Calculated properties

r²SCAN run on Sr4Al6O12S (I-43m) finished: average volume per atom = 17.3 Å³ per atom
r²SCAN run on Pd13Ga5 (C2/m) finished: average volume per atom = 14.7 Å³ per atom
r²SCAN run on Ti5NbIn4 (P4/mmm) finished: average volume per atom = 19.0 Å³ per atom
r²SCAN run on TiNbSi2As2 (P4mm) finished: average volume per atom = 15.9 Å³ per atom
r²SCAN+U run on CsPb2MoF8 (P-1) finished: average volume per atom = 18.4 Å³ per atom
r²SCAN run on Pd4Pt5Cu (P4/mmm) finished: average volume per atom = 14.8 Å³ per atom
r²SCAN run on Y6SiP2S3 (C2/m) finished: average volume per atom = 22.5 Å³ per atom
r²SCAN run on Ba2GeO4 (Pna2_1) finished: average volume per atom = 17.0 Å³ per atom
r²SCAN run on ZrNi2Si2 (P4/nmm) finished: average volume per atom = 13.5 Å³ per atom; vs lab value: ZrNi2Si2 (I4/mmm): volume = 13.61 Å³/atom (diffraction)
r²SCAN run on Mg6AlO8 (Fm-3m) finished: average volume per atom = 9.7 Å³ per atom
r²SCAN run on MnTiN2 (I4_1/amd) finished: average volume per atom = 9.6 Å³ per atom
r²SCAN run on Mg16Al12Si (Cm) finished: average volume per atom = 19.5 Å³ per atom
r²SCAN run on Y5Pd6 (Cmmm) finished: average volume per atom = 21.9 Å³ per atom
r²SCAN run on Ta6Ru5Pd (Immm) finished: average volume per atom = 15.8 Å³ per atom
r²SCAN+rVV10 run on IrHCl6 (C2/m) finished: average volume per atom = 21.5 Å³ per atom
r²SCAN+rVV10 run on CsCuSbSe3 (P2_1/m) finished: average volume per atom = 29.4 Å³ per atom
r²SCAN+rVV10 run on NbNi2S3 (P2_1/m) finished: average volume per atom = 17.0 Å³ per atom
r²SCAN run on Na4Tl3InO8 (R-3m) finished: average volume per atom = 13.2 Å³ per atom
r²SCAN run on Sr2NiCu3Ge4 (P-4m2) finished: average volume per atom = 18.2 Å³ per atom
r²SCAN run on Ag2In2Bi (P4/mbm) finished: average volume per atom = 23.4 Å³ per atom
r²SCAN+rVV10 run on Ba3Y3ScTe8 (R-3m) finished: average volume per atom = 36.1 Å³ per atom
r²SCAN+rVV10 run on Y4PtAuSe2 (P2/m) finished: average volume per atom = 24.5 Å³ per atom
r²SCAN run on Y2TiRh4As3 (P-4m2) finished: average volume per atom = 17.5 Å³ per atom
r²SCAN+rVV10 run on C16H13N3O4S2 (P-1) finished: average volume per atom = 10.1 Å³ per atom
r²SCAN+rVV10 run on Be2I3Cl (Cm) finished: average volume per atom = 32.2 Å³ per atom
r²SCAN+U run on SrYCoO4 (Aem2) finished: average volume per atom = 11.9 Å³ per atom
r²SCAN+U run on NaCoPaO4 (Imma) finished: average volume per atom = 14.1 Å³ per atom
r²SCAN run on ScZrCu4Ga2 (P-6m2) finished: average volume per atom = 15.1 Å³ per atom
r²SCAN run on WPd6Zn (P4/mmm) finished: average volume per atom = 14.7 Å³ per atom
r²SCAN run on BaSrGe3 (Cmmm) finished: average volume per atom = 31.0 Å³ per atom
r²SCAN run on Nb2WMn (Fm-3m) finished: average volume per atom = 16.1 Å³ per atom
r²SCAN+rVV10 run on Na3UGe2Se6 (C2/m) finished: average volume per atom = 24.3 Å³ per atom